Calculated properties

ReNiAs (F-43m) by MACE-MPA-0 (machine-learned potential) => lowest optical phonon at the zone centre (negative if imaginary) 75.66 cm⁻¹
Ge2HfN4 (Pm) by HSE06@PBE => calculated band gap 2.77 eV
W3MoS8 (Imm2), -3% biaxial strain in the (010) plane by GFN1-xTB (tight binding) (remark: doubtful) => mean electron effective mass 0.90 m_e
HfSSe (P2_1/m), +0.8% [001] uniaxial strain by PBE+D3(BJ) => energy relative to the unstrained cell 0.517 meV/atom, uniaxial stress, positive in tension 0.964 GPa
TiCoAl2 (Fm-3m), under 4.5 GPa pressure by PBE => density of states within about 0.2 eV of the Fermi level 1.945 states/eV per atom, mean Fermi velocity 1.104 10⁵ m/s, spin polarisation near the Fermi level 78.20 %
La2CuS4 (I4/mmm) by PBE+D3(BJ) => density of states within about 0.2 eV of the Fermi level 0.186 states/eV per atom
rock-salt scandium mononitride (Fm-3m) by PBE (remark: without LO-TO splitting) => highest zone-center phonon frequency 289 cm-1; vs experiment: ScN (Fm-3m): highest zone-centre phonon = 340.7 cm⁻¹ (film, spectroscopic ellipsometry)
SrNbO3 (P4/mbm), +1.6% uniaxial strain along [001] by LDA => density of states within about 0.2 eV of the Fermi level 0.252 states/eV per atom, energy relative to the unstrained cell 2.770 meV/atom, uniaxial stress, positive in tension 4.405 GPa